Task: estimate the DFT-PBEsol result for TiHfCN (P4/mmm) (-2% biaxial strain in the (001) plane).
Answer: εzz (z normal to the (001) plane) 0.776 %

Task: estimate the HSE06+D3(BJ) result for CsKBr2 (P-3m1).
Answer: theoretical direct gap Eg,dir 5.550 eV

In experiments on unstrained LaMn2Si2 (I4/mmm), the ordered moment is 2.4 μB (for Mn, roughly, the total moment in a canted structure, at 2 K, by neutron diffraction).
Task: estimate the DFT-PBE result for LaMn₂Si₂ (I4/mmm) (+4.5% uniaxial strain along [110]).
Answer: density of states within about 0.2 eV of the Fermi energy 0.632 states/eV per atom, DOS spin polarization near EF -24.02 %, maximum local spin moment 1.947 μB, strain energy 19.14 meV per atom and uniaxial tensile stress (negative in compression) 7.892 GPa

Q: What does DFT-PBEsol give for Mn₃PtN (P-4m2) (-2.4% biaxial strain in the (001) plane)?
A: The density of states within about 0.4 eV of the Fermi energy is 0.861 states/eV per atom, the maximum local spin moment is 2.569 μB, the strain energy is 15.79 meV per atom and the mean in-plane stress (negative in compression) is -9.812 GPa.

Q: What does rev-vdW-DF2 give for an atomically thin sheet of Sb₂Se₂Te (+1.5% biaxial strain in its plane) (remark: without LO-TO splitting)?
A: The ω_max(Γ) is 185 cm⁻¹.

Task: estimate the DFT-PBEsol result for an atomically thin sheet of tungsten telluride (WTe₂) (-3% uniaxial strain along a shortest lattice vector).
Answer: electron effective mass 0.43 m_e

Q: What does GW (G0W0 from PBE) give for InGaSSe (R3m) (+1.6% biaxial strain in the (0001) plane)?
A: The theoretical energy band gap is 1.15 eV.

Task: estimate the DFT-PBEsol result for NaCsSe (P4/nmm).
Answer: enthalpy of formation -0.80 eV/atom

Task: estimate the DFT-HSE06 result for Al₃V₃N₈ (Pm).
Answer: theoretical energy band gap 1.12 eV

Q: What does DFT-PBE give for full-Heusler NbFe2Al (Fm-3m) (+1.5% biaxial strain in the (001) plane)?
A: The theoretical direct gap Eg,dir is 0.242 eV.

Task: estimate the LDA+U result for Ba2FeTaO6 (P4/mmm) (+3% shear strain between [001] and [110]).
Answer: magnetic moment per atom 0.49 μ_B/atom

When Mg0.5Zn0.5O (alloy) is measured, the band gap is 4.5 eV (film).
Task: estimate the PW91 result for ordered Mg₀.₅Zn₀.₅O (P3m1) (at 8 GPa).
Answer: theoretical energy band gap 2.01 eV